| Compound | Space group | Case | Functional | Formation energy [eV per atom] | expt. |
|---|---|---|---|---|---|
| Ca3As4 | Fdd2 | - | r²SCAN+rVV10 | -1.12 | - |
| Y2CoSi2 | C2/m | - | r2SCAN meta-GGA | -0.77 | - |
| VScO4 | Cmcm | - | r2SCAN meta-GGA | -3.12 | - |
| Pd5B | P21/c | - | revTPSS | -0.21 | - |
| V2Mn3Mg2Ba7O20 | R-3m | - | r²SCAN+U | -2.83 | - |
| CrTiAs2 | P-3m1 | - | r2SCAN meta-GGA | -0.73 | - |
| CaIn5O8 | F-43m | - | r2SCAN meta-GGA | -1.96 | - |
| Ba2CaIrO6 | Fm-3m | - | r2SCAN meta-GGA | -2.40 | - |
| NaOCN | R3m | - | r2SCAN meta-GGA | -1.04 | formation enthalpy = -405 kJ/mol, or -1.05 eV/atom (298.15 K, critically evaluated thermochemical data) |
| ZrPd4Au4 | I4/mmm | - | r2SCAN meta-GGA | -0.41 | - |
| CaRb2H4 | I4/mmm | - | r2SCAN meta-GGA | -0.43 | - |
| MgZn2O3 | Cmc21 | - | r2SCAN meta-GGA | -2.05 | - |
| KBa2Pt | P-3m1 | - | r²SCAN+rVV10 | -0.50 | - |
| GaCo4Mn3 | Im-3m | - | r2SCAN meta-GGA | -0.15 | - |
| YTaP2O12Se | Cc | - | r2SCAN meta-GGA | -2.39 | - |
| TlNb8Ta7C16 | P-1 | - | r2SCAN meta-GGA | -0.42 | - |
| Y3GeN2 | P63/mmc | - | DFT-LDA | -1.63 | - |
| Ti6Pd7Al16 | Fm-3m | - | r²SCAN+rVV10 | -0.67 | - |
| AlSc3O | Pm-3m | - | r2SCAN meta-GGA | -1.56 | - |
| Sn2Sb2Se4S | P-3m1 | - | HSE06+D3 | -0.34 | - |
| HfGe2O6 | Pbcn | - | HSEsol | -2.44 | - |
| Nb14Al28C35O | R3 | no spin | r2SCAN meta-GGA | -0.33 | - |
| orthorhombic HfCaO3 | Pnma | non-spin-polarized | r2SCAN meta-GGA | -3.65 | HfCaO3 (Pnma): formation enthalpy = -433 kcal/mol (298 K) |
| pyrochlore Mn2Y2O7 | - | - | r²SCAN+U | -2.91 | - |
| Mo2Sc3Si3 | P63/mcm | - | r2SCAN meta-GGA | -0.70 | - |
| RbSbTe2 | R-3m | - | r²SCAN+rVV10 | -0.61 | - |
| scheelite-type YAsO4 | I41/a | - | r²SCAN+rVV10 | -2.68 | - |
| Pb16CrTi15O48 | I4/mmm | - | r²SCANh | -2.47 | - |
| IrBi7Sb24S48 | P1 | - | r²SCAN+D4 | -0.31 | - |
| double perovskite MgBa2TeO6 | - | - | r2SCAN meta-GGA | -2.54 | - |
| wilkmanite (Ni3Se4) | C2/m | - | r²SCAN+rVV10 | -0.34 | - |
| Ta2SiC | P63/mmc | - | r2SCAN meta-GGA | -0.56 | - |